According to MACE-MPA-0+D3(BJ) (machine-learned potential), MgZn4S5 (space group R3m) has a bulk elastic modulus of 73 GPa.
According to rev-vdW-DF2, SnPtS2Se2 (space group P3m1) (+1.12% shear strain between [11-20] and [0001]) has a strain energy per atom of 0.139 meV atom⁻¹ and a shearing stress (τ) of 0.157 GPa.
In experiments on LiF (Fm-3m), the volume is 8.17 Å³/atom (diffraction). According to PBE+D3, LiF (space group Fm-3m) has an average volume per atom of 8.0 Å3/atom.
At the PBEsol level, a two-dimensional structure of MnFeBr4 shows a magnetic moment per atom of 1.50 μB/atom.
At the vdW-DF-C09 level, Ga6P5As (space group P3m1) shows an average volume per atom of 21.1 Å3/atom.
According to PBEsol, KMgScN2 (space group P-4m2) has a directional harmonic mean hole mass ⟨1/m_h*⟩⁻¹ of 1.630 mₑ, a modulus of rigidity (Hill average) of 22.63 GPa, an aggregate Young's modulus Y (VRH) of 58.83 GPa, an elastic stiffness coefficient c11 of 126.8 GPa and an elastic stiffness coefficient c12 of 60.01 GPa.
According to MACE-MPA-0 (machine-learned potential), Cs2Zn3N2O (space group P6/mmm) (remark: without LO-TO splitting) has a highest-frequency Γ mode without LO–TO splitting of 752 cm-1.
At the r2SCAN+D4 level, In3Sb2As (space group C222) (remark: doubtful: it includes the strain energy of another functional's geometry) shows a total-energy difference E − E(ordered I-4m2) of -1.708 meV atom⁻¹.